Simulation summary

Q: What does OFR2 give for WMnFeAl (F-43m)?
A: The average volume per atom is 12.2 Å^3/atom.

Task: estimate the PET-OMat-S (machine-learned potential) result for FePtNiSi₃ (#25).
Answer: average volume per atom 13.9 Å^3/atom

Q: What does MEAM (force field) give for Cr₅Ni (#65)?
A: The average volume per atom is 11.7 Å^3/atom.

Task: estimate the DFT-PBEsol result for HfAuCu₄ (#216).
Answer: average volume per atom 13.4 Å^3/atom

Q: What does hybrid DFT (HSE06) give for L12 Ni₃Si (biaxially strained by -1% in the (110) plane)?
A: The average volume per atom is 10.2 Å^3/atom.

Task: estimate the LAK result for MnRhAgSn (F-43m).
Answer: average volume per atom 17.6 Å^3/atom

Task: estimate the HISS+SOC result for YZr₄TiGe₄ (#83).
Answer: average volume per atom 19.4 Å^3/atom

Task: estimate the MEAM (force field) result for V₄Pd (#69) (P = 8 GPa).
Answer: average volume per atom 13.5 Å^3/atom

Q: What does DFT-PBEsol give for ZrMoSi2C4 (P3m1)?
A: The average volume per atom is 12.3 Å^3/atom.

Q: What does DFT (LDA) give for Bi₃S₄ (#166)?
A: The average volume per atom is 24.7 Å^3/atom.

Task: estimate the HSE06+D3 result for C4O2Se4 (P21/c).
Answer: average volume per atom 20.4 Å^3/atom

Task: estimate the HSE12 result for WCo₂Zn (#123).
Answer: average volume per atom 12.0 Å^3/atom

Task: estimate the DFT (r2SCAN) result for TaNO (C2/m) (+1.6% biaxial strain in the (100) plane).
Answer: average volume per atom 13.7 Å^3/atom
Measurements on unstrained TaNO (C2/m) find a volume of 13.51 Å³/atom (diffraction).

Q: What does DFT-PBEsol give for ScGaAl₂N₄ (#8)?
A: The average volume per atom is 11.6 Å^3/atom.

Task: estimate the SevenNet-0 (machine-learned potential) result for Zr₆Co₄Si₃Ge₃ (#38).
Answer: average volume per atom 16.2 Å^3/atom

Task: estimate the optB86b-vdW result for MnRuZnGa (#216) (parallel magnetic moments).
Answer: average volume per atom 13.4 Å^3/atom

Task: estimate the SevenNet-0 (machine-learned potential) result for HfTiTa₂Si₈ (#3).
Answer: average volume per atom 15.0 Å^3/atom

Q: What does DFT (LDA) give for SiGe (P-3m1)?
A: The average volume per atom is 20.9 Å^3/atom.

Task: estimate the DFT (r2SCAN) result for Sn (#96).
Answer: average volume per atom 31.2 Å^3/atom
When Sn (I41/amd) is measured, the volume is 27.06 Å³/atom (298 K, diffraction).

Task: estimate the r²SCAN+rVV10 result for C₅H₄N₂O₃Se₂ (#2) (P = 3 GPa).
Answer: average volume per atom 10.2 Å^3/atom

Q: What does MACE-MPA-0 (machine-learned potential) give for Ir₇RhNi₂ (#156) (uniaxial strain ∥ [0001]: +3%)?
A: The average volume per atom is 14.0 Å^3/atom.

Q: What does MACE-MPA-0 (machine-learned potential) give for Cs₂SnO₂ (#2)?
A: The average volume per atom is 29.6 Å^3/atom.

Task: estimate the DFT-PBEsol result for Ca₄RuO₆ (#167) (uniaxial strain ∥ [0001]: -1.6%).
Answer: average volume per atom 12.4 Å^3/atom

Task: estimate the PET-OMat-S (machine-learned potential) result for PbTi₃O₇ (#11) (uniaxial strain ∥ [010]: -3%).
Answer: average volume per atom 12.5 Å^3/atom

Q: What does rVV10 give for C18H16Cl2N4O2Se2 (P-1)?
A: The average volume per atom is 10.9 Å^3/atom.

Task: estimate the DFT (r2SCAN) result for ZrNb2MoGe4 (R-3m).
Answer: average volume per atom 17.3 Å^3/atom

Q: What does DFT (r2SCAN) give for BaSi2 (P4332) (+1.2% biaxial strain in the (001) plane)?
A: The average volume per atom is 25.8 Å^3/atom.
In the lab, unstrained BaSi2 (P-3m1) shows a volume of 25.20 Å³/atom (diffraction).

Task: estimate the vdW-DF3-opt1 result for B2 PbS.
Answer: average volume per atom 23.5 Å^3/atom
In experiments on PbS (Fm-3m), the volume is 26.06 Å³/atom (250 K, diffraction).

Task: estimate the PET-OMAD-S (machine-learned potential) result for ScTaZn₄ (#186).
Answer: average volume per atom 15.1 Å^3/atom

Q: What does OFR2 give for Ga₇P₅Sb₂ (#160)?
A: The average volume per atom is 22.2 Å^3/atom.

Q: What does OFR2 give for HfTe (#194)?
A: The average volume per atom is 22.7 Å^3/atom.

Q: What does DFT-PBEsol give for HfTi₃Al₈ (#8)?
A: The average volume per atom is 16.1 Å^3/atom.